DFT results

PtSSe (space group P-6m2) by LDA (VWN) => calculated bandgap 0.0 eV
Pb2SeTe (space group R-3m), +2% biaxial strain in the (0001) plane by PET-MAD-S 1.6 (machine-learned potential) (remark: without LO-TO splitting) => highest Γ-point phonon frequency 120 cm^-1
NaYAsBr (space group R3m), at 2 GPa by PBEsol0 => calculated bandgap 3.2 eV
Au4NF (space group P-43m) by r2SCAN => atomic volume 19 A^3/atom
Bi2FeAlO6 (space group C2/m) by PBEsol => cell parameter a 5.473 Å, b-axis lattice constant 5.307 Å, c 7.598 Å, ρ_calc 8.981 g/cm^3, average nearest-neighbor distance 1.967 Å, β angle of the conventional unit cell 90.34 °
Sn3C2Ge (space group P3m1), -3.6% biaxial strain in the (0001) plane by PBEsol (remark: doubtful) => total energy per atom referenced to zero strain 15.41 meV/atom
TaNbN2 (space group Pmm2) by PBEsol => electronic DOS in a window of about ±0.2 eV centered on the Fermi energy 0.067 states/eV per atom, Voigt–Reuss–Hill shear modulus 243.3 GPa, Hill Young's modulus E_H 593.0 GPa, Poisson's ratio (Voigt–Reuss–Hill average) 0.218, longitudinal wave speed c_L in a polycrystal 7.578 km/s, aggregate shear-wave velocity V_S 4.548 km/s
MAX-phase Hf2AlC by LDA (remark: doubtful: it includes the strain energy of another functional's geometry) => ΔE_f -0.7 eV per atom
HfSi2CGe2 (space group P3m1) by PBEsol => ΔE_f 0.1 eV per atom
β-Nb2N by LDA => electronic DOS in a window of about ±0.2 eV centered on the Fermi energy 0.382 states/eV per atom
Ba2Si (space group Fm-3m) by SevenNet-l3i5 (machine-learned potential) => frequency of the lowest Γ-point optical mode (negative values denote imaginary frequencies) 48.55 cm^-1
K2NiF4-type Ba2RuO4 by SevenNet-l3i5 (machine-learned potential) => ΔE_f -2.0 eV per atom
Rb2LiFe3F12 (space group C2/m) by PBE+U => ΔE_f -2.8 eV per atom
PrBiSe2Cl2 (space group P4mm) by PBEsol+D3 => net magnetization 0.3 μB/atom
sphalerite ZnSe, -1.5% biaxial strain in the (110) plane by PBEsol (remark: doubtful) => average ε_∞ 7.396, long-wavelength refractive index n_∞ averaged over polarisation directions 2.720; vs experimental value: unstrained ZnSe (F-43m): electronic permittivity 6.1 (300 K), refractive index 2.44 (at 2000 nm, 298 K)
HfVO4 (space group Pc), -1.5% biaxial strain in the (010) plane by SevenNet-0 (machine-learned potential) => total energy per atom referenced to zero strain 3.801 meV/atom, avg. in-plane stress (+ = tension) -3.768 GPa
Ti4VN5 (space group R-3m), +1.5% biaxial strain in the (11-20) plane by r2SCAN => c 36.97 Å, ρ_calc 5.436 g/cm^3, average nearest-neighbor distance 2.108 Å, shortest N–X distance (X in the first shell) 2.094 Å, maximum first-shell bond length around nitrogen 2.155 Å, out-of-plane strain ε_⊥ for the (11-20) orientation -0.868 %
In2Al3SbAs4 (space group Cm) by r2SCAN => mean Sb-site bond distance (CN = 4) 2.735 Å
MgCo6P4 (space group P-6m2) by r2SCAN => electronic DOS in a window of about ±0.4 eV centered on the Fermi energy 0.530 states/eV per atom
Ge3N4 (space group P31c), -2.4% biaxial strain in the (0001) plane by PBEsol => frequency of the lowest Γ-point optical mode (negative values denote imaginary frequencies) 108.1 cm^-1, average ε_∞ 5.111, long-wavelength refractive index n_∞ averaged over polarisation directions 2.261, Δn (n_e − n_o) 0.043; vs experimental value: unstrained Ge3N4 (Fd-3m): refractive index 2.4 (Brillouin scattering combined with laser ultrasonics)
GeSb2SeTe3 (space group R3m), -2.4% uniaxial strain along [0001] by PBEsol => atomic volume 27 A^3/atom
ZrSn3S8, ultrathin sheet, -1.5% uniaxial strain in its plane, at right angles to a shortest lattice vector by PBE0@PBE => calculated bandgap 2.4 eV
AgCuCr2O4 (space group C2/m) by PBE+rVV10L+U (remark: doubtful) => hole effective mass (harmonic mean over directions) 2.460 m0
CoCuSnBi (space group P3m1) by r2SCAN+rVV10 (remark: doubtful: it includes the strain energy of another functional's geometry) => ΔE_f 0.1 eV per atom
Gd2HgSi3 (space group P6/mmm) by PBE+U => net magnetization 0.0 μB/atom
PtSe, sheet, on the lattice of PtTe by r2SCAN (remark: without LO-TO splitting) => highest Γ-point phonon frequency 196 cm^-1
GeSiO4 (space group Cmmm) by HSE06 => calculated bandgap 5.1 eV
HfSnO4 (space group I4_1/a) by MACE-MPA-0+D3(BJ) (machine-learned potential) => atomic volume 11 A^3/atom
MnFePtCo (space group P4mm) by MACE-MPA-0 (machine-learned potential) => B_0 183 GPa
Er4Mn7Si6 (space group Im-3m) by PBE => atomic volume 16 A^3/atom
GeSi2O6 (space group C2), -1.2% uniaxial strain along [001] by rigid-ion Morse (force field) => total energy per atom referenced to zero strain 0.460 meV/atom, axial stress under uniaxial loading (tensile positive) -0.902 GPa
TiMo3N4 (space group P-3m1) by MACE-MPA-0 (machine-learned potential) (remark: without LO-TO splitting) => highest Γ-point phonon frequency 589 cm^-1